Calculated properties

TASK gives GeHfSe8Si2 in Cmm2 a density of states within about 0.4 eV of the Fermi level of 0.247 states/eV per atom.

HSE06+D3(BJ) predicts that S8TaV2W in Pmm2 (+2.4% equibiaxial strain in (010), other strain components zero) has a density of states within about 0.4 eV of the Fermi level of 0.107 states/eV per atom, a spin polarisation near the Fermi level of -3.31 %, a largest spin moment on one atom of 1.450 μB, an energy relative to the unstrained cell of 16.01 meV/atom and a mean in-plane stress, positive in tension of 5.956 GPa.

HISS predicts that CrB2 in P63/mmc has a density of states within about 0.4 eV of the Fermi level of 0.176 states/eV per atom.

revTPSS gives Sc4RuIr3 in Im-3m a density of states within about 0.4 eV of the Fermi level of 0.313 states/eV per atom.

PBEsol predicts that bcc V has a density of states within about 0.4 eV of the Fermi level of 1.634 states/eV per atom, a Drude plasma energy (mean over directions) of 8.414 eV and a resistivity times mean free path, ρλ (mean over directions) of 3.380 10⁻¹⁶ Ω m². Measurements on V (Im-3m) find a plasma energy of 5.16 eV (Drude fit by eye to infrared optical constants).

r2SCAN predicts that Al3In3Mn2Ru4 in I4/mmm has a density of states within about 0.4 eV of the Fermi level of 0.445 states/eV per atom, a spin polarisation near the Fermi level of -28.88 % and a largest spin moment on one atom of 3.651 μB.

LDA gives Al3PdRh2 in P-3m1 a density of states within about 0.4 eV of the Fermi level of 0.483 states/eV per atom.

LDA predicts that Bi5Ga5InP in P3m1 has a density of states within about 0.4 eV of the Fermi level of 0.177 states/eV per atom.